Computed values

At the GGA-PBEsol level, Si2GeO6 (space group C222) (under 10 GPa) shows a lattice constant a of 5.026 Å, a lattice constant b of 8.530 Å, a lattice constant c of 5.655 Å, a density of 3.079 g/cm³, a mean distance to the nearest neighbour of 1.607 Å and a shortest distance from O to its first shell of neighbours of 1.588 Å.
At the PET-MAD-S 1.6 (machine-learned potential) level, Zn3InAlO6 (zinc indium aluminum oxide) (space group R3m) (uniaxial strain ε = +2% along [0001]) shows a volume of 11.5 Å³ per atom.
According to PBE+D3(BJ), FeNbSe4 (iron niobium selenide) (space group Cm) (-1% biaxial strain parallel to (100)) has a volume of 19.4 Å³ per atom.
According to r²SCAN, PdNiSi2 (palladium nickel silicide) (space group Pmn2_1) has a density of states within about 0.2 eV of the Fermi level of 0.276 states/eV per atom.
According to MEAM (force field), the Mn-Fe-Ni compound MnFeNi6 (space group P4/mmm) (+2.4% biaxial strain parallel to (001)) has an energy relative to the unstrained cell of 8.388 meV/atom and a mean in-plane stress, positive in tension of 4.867 GPa.
According to GGA-PBEsol, the Ag-Au-Sn compound AgAu2Sn (space group F-43m) (at the lattice parameters of AgCu2Sn) has a density of states within about 0.2 eV of the Fermi level of 0.231 states/eV per atom and a mean Fermi velocity of 10.56 10⁵ m/s.
At the GGA-PBEsol level, the Ru-Cu-Al compound RuCuAl4 (space group P4/nmm) (+2% biaxial strain parallel to (001)) shows a density of states within about 0.4 eV of the Fermi level of 0.423 states/eV per atom.
According to GGA-PBEsol, PbCdS2O6 (space group Pm) (uniaxial strain ε = +3% along [001]) has a lattice constant a of 4.351 Å, a lattice constant b of 5.215 Å, a lattice constant c of 6.396 Å, a density of 5.847 g/cm³, a mean distance to the nearest neighbour of 1.736 Å and a longest distance from Cd to its first shell of neighbours of 2.482 Å.
At the r²SCAN level, OsPt2Ni (space group P4/mmm) shows a density of states within about 0.2 eV of the Fermi level of 1.224 states/eV per atom.
At the SevenNet-l3i5 (machine-learned potential) level, AlInGa2O6 (aluminum indium gallium oxide) (space group P-3m1) (remark: without LO-TO splitting) shows a top optical phonon of 638 cm⁻¹.
At the LDA level, WAsBr (space group P-6m2) shows a density of states within about 0.2 eV of the Fermi level of 0.769 states/eV per atom.
At the HSE06@PBE level, a 2D sheet of SnPbSSe (under an in-plane biaxial strain of +2.25%) (remark: doubtful) shows an electron affinity of 2.76 eV.
At the PET-OMat-S (machine-learned potential) level, Pd5NiGeSi2 (space group Amm2) shows a lowest optical phonon at the zone centre (negative if imaginary) of 38.06 cm⁻¹.
At the r²SCAN level, Li8WO6 (lithium tungsten oxide) (space group R-3) (+3% biaxial strain parallel to (0001)) (remark: doubtful) shows a density of states within about 0.4 eV of the Fermi level of 0.449 states/eV per atom.
When unstrained WO3 (P21/c) is measured, the volume is 13.22 Å³/atom (diffraction). At the MACE-MPA-0 (machine-learned potential) level, WO3 (tungsten oxide) (space group Cmcm) (uniaxial strain ε = -1% along [100]) shows a volume of 14.4 Å³ per atom.
Measurements on NbCl5 (monoclinic, C2/m) find a formation enthalpy of -797 kJ/mol (298 K). At the PBE+D3(BJ) level, NbCl5 (niobium chloride) (space group P2_1/c) shows an energy of formation of -1.33 eV per atom.
According to GGA-PBEsol, perovskite RbMnF3 (space group Pm-3m) (-1.5% biaxial strain parallel to (001)) has a calculated band gap of 2.39 eV.
According to GGA-PBEsol, LaIr3GeSi (space group P6/mmm) (-1.5% biaxial strain in the (0001) plane) has a volume of 16.7 Å³ per atom.
According to PBE+rVV10L, MnFe5Sn2Ge2 (manganese iron tin germanide) (space group Cm) has a net moment of 1.10 μB per atom.
At the revPBE level, Cu2AsF (space group P-4m2) shows a lowest optical phonon at the zone centre (negative if imaginary) of 24.54 cm⁻¹.
According to GGA-PBE, LiAgGeO3 (space group Pmm2) (-0.5% uniaxial strain along [001]) has a lattice constant a of 3.085 Å, a lattice constant b of 10.69 Å, a lattice constant c of 5.085 Å, a density of 4.662 g/cm³, a mean distance to the nearest neighbour of 1.870 Å and a shortest distance from Ag to its first shell of neighbours of 2.236 Å.
According to r²SCAN, the Tl-In compound TlIn2 (space group P6/mmm) has a volume of 28.3 Å³ per atom.
According to GGA-PBEsol, HfCoNiSi2 (hafnium cobalt nickel silicide) (space group I-4m2) (uniaxial strain ε = -0.5% along [110]) has a density of states within about 0.2 eV of the Fermi level of 0.723 states/eV per atom, a spin polarisation near the Fermi level of 4.49 %, a largest spin moment on one atom of 0.167 μB, an energy relative to the unstrained cell of 0.229 meV/atom and a uniaxial stress, positive in tension of -0.890 GPa.
Experiment gives HfO2 (P21/c) a = 5.117, b = 5.175, c = 5.291 Å (on the paper's own axes) and a density of 10.108 g/cm³ (monoclinic, baddeleyite type, 298 K, X-ray density). According to GGA-PBEsol, monoclinic HfO2 (space group P2_1/c) has a lattice constant a of 5.086 Å, a lattice constant b of 5.167 Å, a lattice constant c of 5.254 Å, a density of 10.27 g/cm³, a mean distance to the nearest neighbour of 2.069 Å and a β of the conventional cell of 99.63 °.